Na2I3BrF2 [No. 107]; DFT-PBEsol; elastic constant C13 6.88 GPa; elastic constant C33 36.66 GPa; elastic constant C44 5.57 GPa; Poisson's ratio from the Hill-averaged bulk and shear moduli 0.334
Pd5PbAs [No. 123], -0.8% biaxial strain in the (001) plane; DFT (LDA) (remark: doubtful); DOS within ~0.2 eV of E_F 0.396 states/eV per atom; strain energy E_s 1.144 meV/atom
TiBi2FeO6 [No. 148], +3% biaxial strain in the (0001) plane, other dimensions held; DFT-PBEsol; net spin moment 0.4 μ_B/atom
silver indium telluride [No. 156]; DFT-PBEsol; mean atomic volume 33 Å³/atom; vs experiment: AgInTe2 (I-42d): volume 33.02 Å³/atom (diffraction)
TaWCo9Cu [No. 160]; EAM (force field); wavenumber of the lowest-lying optical phonon at the Brillouin zone centre (negative if imaginary) 67.34 cm-1
VClBr3 [No. 31], at 1.5 GPa; r2SCAN+D3(BJ); spin polarization near E_F 100 %
Fe4Pt2Au3 [No. 44]; DFT-r2SCAN; DOS within ~0.2 eV of E_F 0.606 states/eV per atom; spin polarization near E_F -64.65 %; maximum site-projected spin moment 3.266 μ_B
NiCu4 [No. 139]; LAK (remark: doubtful: it includes the strain energy of another functional's geometry); E_f 0.1 eV atom⁻¹
niggliite (PtSn); DFT-PBEsol; mean atomic volume 20 Å³/atom; vs experiment: volume 19.81 Å³/atom (diffraction)
Pt2Mo-type VNi2 [No. 71], +1.5% shear strain between [010] and [100]; WC; DOS within ~0.2 eV of E_F 0.853 states/eV per atom; mean Fermi speed 3.485 10⁵ m/s; strain energy E_s 1.179 meV/atom; shearing stress (τ) 2.260 GPa
Pt2CoAl2 [No. 139]; TASK; net spin moment 0.4 μ_B/atom
CH3N3O2Se [No. 2], +1.6% biaxial strain in the (010) plane; HISS; calculated smallest direct gap 5.922 eV; hole effective mass (harmonic mean over directions) 3.893 m_e